Calculated properties

| Crystal | Space group | System | Functional | Remark | Result | experiment |
|---|---|---|---|---|---|---|
| SrNiSeO6 | P312 | on the lattice of SrNiTeO6 | GW (G0W0@PBE) | - | theoretical band gap 2.13 eV | - |
| K2PbTa2O7 | I4/mmm | - | LDA | - | bulk modulus B 124 GPa | - |
| Sr2Cd3GaSn4 | P-4m2 | - | r²SCAN | - | average volume per atom 28.1 Å^3/atom | - |
| Ba3PbS4 | P4/mmm | - | PET-OMat-S (machine-learned potential) | without LO-TO splitting | highest optical phonon frequency at Γ 245 cm-1 | - |
| CuPTe3 | P42/mnm | -2.25% biaxial strain in the (001) plane | HSE06 | - | density of states within about 0.4 eV of the Fermi energy 0.293 states/eV per atom | - |
| C6H6N2OS2 | P21 | at 1 GPa | r²SCAN+D3(BJ) | - | relative volume variation -6.066 % | - |
| sodium metaniobate | P4mm | - | PBEsol | - | average volume per atom 12.3 Å^3/atom | NaNbO3 (Pbcm): volume 11.89 Å³/atom (diffraction) |
| MgGeO3 | Pbca | -2.25% biaxial strain in the (001) plane | PET-OMAD-S (machine-learned potential) | - | strain-induced change in total energy 7.499 meV per atom; mean in-plane stress (negative in compression) -4.797 GPa | - |